DFT results

| Compound | Space group | System | experimental value | Method | Remark | Volume [Å³ per atom] |
|---|---|---|---|---|---|---|
| orthorhombic AuNaClI | Pmm2 | - | - | SevenNet-0+D3(BJ) (machine-learned potential) | doubtful: it relaxed to a cell whose proportions differ from the given one's by over 8% | 25.6 |
| InGaSSe | P-6m2 | -3% uniaxial strain along [1-100] | - | PBE+D3(BJ) | - | 24.9 |
| 2H-SiC | - | -3% uniaxial deformation along [1$\bar{1}$00] | unstrained SiC (P63mc): volume 10.34 Å³/atom (diffraction) | LDA | - | 10.0 |
| Ca2BiTaO6 | Pmm2 | - | - | PBE | - | 17.1 |
| Al2PAs | R3m | - | - | LDA | - | 21.3 |
| monoclinic hafnium cobalt nickel silicide HfCoNi$_{2}$Si$_{4}$ | Pm | - | - | PBEsol | - | 12.8 |
| orthorhombic sodium lanthanum zirconium oxide NaLaZr$_{2}$O$_{6}$ | Pmma | - | - | PBE | - | 13.7 |
| monoclinic GeSi$_{7}$ | Cm | - | - | PET-OMAD-S (machine-learned potential) | - | 20.3 |